{"formula": "KMg4P3", "sg": "R-3m", "xc": "DFT-PBEsol", "K0 [GPa]": 42}
{"formula": "Sn2TiTe6", "sg": "P-3m1", "xc": "PBEsol+DMFT", "calculated E_gap [eV]": 0.00}
{"formula": "Pd7Zn", "sg": "I4/mmm", "xc": "GFN1-xTB (tight binding)", "C44 [GPa]": 24.29, "ν (Hill average)": 0.445, "vL (polycrystal) [km/s]": 3.566, "transverse wave speed cT in a polycrystalline solid [km/s]": 1.123, "elastic Debye temperature θD [K]": 152.3}
{"formula": "AgPt2Si", "sg": "C2/m", "case": "on the lattice of RhPt2Si", "xc": "DFT-PBEsol", "λ": 0.300, "mean free path of electrons at room temperature [nm]": 10.35}
{"formula": "Ba3SrAg4S6", "sg": "Cm", "xc": "DFT-PBEsol", "K0 [GPa]": 55}
{"formula": "Al4BNSb4", "sg": "R3m", "xc": "r2SCAN+SOC", "heat of formation [eV/atom]": 0.05}
{"formula": "Li2CuGaF6", "sg": "C2/m", "xc": "r2SCAN+D4", "me* [m₀]": 0.83}
{"formula": "ZnCd4Se5", "sg": "I-4", "xc": "PET-OMAD-S (machine-learned potential)", "wavenumber of the lowest-lying optical phonon at the Brillouin zone centre (negative if imaginary) [1/cm]": 48.58}
{"formula": "AlB2-type CrB2", "experiment": "volume 7.82 Å³/atom (diffraction)", "xc": "DFT (r2SCAN)", "atomic volume [Å^3/atom]": 7.8}
{"formula": "TiV4W", "sg": "F-43m", "case": "+1% (001) biaxial strain", "xc": "DFT (r2SCAN)", "wavenumber of the lowest-lying optical phonon at the Brillouin zone centre (negative if imaginary) [1/cm]": 118.7}
{"formula": "Mg5SSeTe3", "sg": "R3m", "xc": "r2SCAN+D3(BJ)-ATM", "me* [m₀]": 0.25}
{"formula": "HfTiIr2", "sg": "Imma", "xc": "hybrid DFT (HSE06)", "density of states within about 0.4 eV of the Fermi energy [states/eV per atom]": 0.330, "GH [GPa]": 80.77, "Hill Young's modulus EH [GPa]": 216.6, "maximum phonon frequency at Γ (simulation cell) [1/cm]": 276.7, "ΔH_mix relative to TiIr (Cmmm) and HfIr (Cmmm) [meV/atom]": 21.77, "ν (Hill average)": 0.341}
{"formula": "Na2NiO2", "sg": "P-3m1", "xc": "DFT (r2SCAN)", "net spin moment [Bohr magnetons per atom]": 0.31}
{"formula": "ScGaCu2O4", "sg": "P-6m2", "case": "periodic 2/2 multilayer", "xc": "DFT-PBEsol", "me* [m₀]": 0.58}
{"formula": "CsScCdBr6", "sg": "P312", "xc": "DFT (r2SCAN)", "heat of formation [eV/atom]": -1.82}
{"formula": "CdPb3Se3Te", "sg": "R3m", "xc": "DFT-PBEsol", "atomic volume [Å^3/atom]": 30.8}